First-principles data

theta-Al2O3 in C2/m, at 7.5 GPa | optB88-vdW | calculated energy band gap 5.02 eV [measured: Al2O3 (θ, C2/m) at ambient pressure: band gap 7.4 eV]
monoclinic HfO2 in P21/c | DFT-PBE (remark: without LO-TO splitting) | top zone-centre optical mode 751 cm-1 [measured: highest zone-centre phonon 773 cm⁻¹ (Raman scattering)]
rhombohedral double perovskite TaBiBa2O6, +2% biaxial strain in the (0001) plane, other dimensions held | DFT-PBE (remark: doubtful) | mh* (harmonic average over directions) 0.450 m0
VTaN2 in P4/mmm, at 5 GPa | r²SCAN+rVV10 | near-Fermi-level density of states (DOS, window half-width ≈ 0.2 eV) 0.686 states/eV per atom | avg. Fermi velocity vF 4.944 10⁵ m/s
NiPdGeSi in Pmc21, +1.2% uniaxial strain along [100] | DFT-PBE | near-Fermi-level density of states (DOS, window half-width ≈ 0.2 eV) 0.244 states/eV per atom
SiSn in Cm | DFT-PBEsol (remark: doubtful) | near-Fermi-level density of states (DOS, window half-width ≈ 0.4 eV) 0.435 states/eV per atom
tetragonal SiS2 in I-42d, -4.5% uniaxial strain along [100], other dimensions held | SevenNet-l3i5 (machine-learned potential) | strain energy 7.454 meV atom⁻¹ | σ_uniaxial (tensile > 0) -2.317 GPa
Ni3ReLi2O8 in R-3m | PBE+U | largest local magnetic moment (spin contribution) 1.650 μB
WPb3S6 in Fm-3m | rSCAN (remark: doubtful) | near-Fermi-level density of states (DOS, window half-width ≈ 0.2 eV) 0.218 states/eV per atom
BiSbS3, sheet | DFT-PBEsol (remark: doubtful) | ionization potential (IP) 6.09 eV
AlScO3 in R3c | DFT-PBE | formation enthalpy -3.23 eV per atom
ZrSiO4 in Pmma | DFT (LDA) | calculated lowest direct band-gap energy E_dir 4.250 eV